First-principles data

In the lab, MgSiO3 (Pbca) at ambient pressure shows a volume of 10.43 Å³/atom (diffraction). Within GGA-PBEsol, MgSiO3 (magnesium metasilicate) (space group Cm, No. 8) (at 10 GPa) is found to have an atomic volume of 9.2 Å3/atom. Si2CGe (space group Pmn21) (+1.5% biaxial strain in the (001) plane) was studied in GGA-PBEsol, where its longest C bond length in the first coordination shell equals 1.998 angstrom and its strain perpendicular to the (001) plane equals -1.266 %. Bi2Ga2InSb (space group P3m1, No. 156) (+0.75% (0001) biaxial strain) was studied in r2SCAN+D3(BJ), where its density of states within about 0.2 eV of the Fermi energy equals 0.050 states/eV per atom, its total energy per atom referenced to zero strain equals 1.037 meV atom⁻¹ and its avg. in-plane stress (+ = tension) equals 0.690 GPa. When CoFe (Pm-3m) is measured, the volume is 11.66 Å³/atom (diffraction). CoFe (space group P-6m2) was studied in GGA-PBE (remark: doubtful), where its atomic volume equals 10.2 Å3/atom. ReS4W (space group P-3m1, No. 164) was studied in BLYP, where its calculated bandgap equals 0.00 eV. Within GGA-PBE, cubic potassium manganese trifluoride (treated as non-magnetic) (remark: doubtful: it includes the strain energy of another functional's geometry) is found to have an energy relative to the FM-initialized state of 2670 meV per Mn atom. Within GGA-PBEsol, ZrTa7C8 (space group I4/mmm) (+2.4% biaxial strain in the (001) plane, other dimensions held) is found to have a density of states within about 0.4 eV of the Fermi energy of 0.308 states/eV per atom, a total energy per atom referenced to zero strain of 31.54 meV atom⁻¹ and an avg. in-plane stress (+ = tension) of 17.81 GPa. Within GGA-PBE, Ga3P2Sb (space group P3m1, No. 156) is found to have a formation energy of -0.26 eV/atom.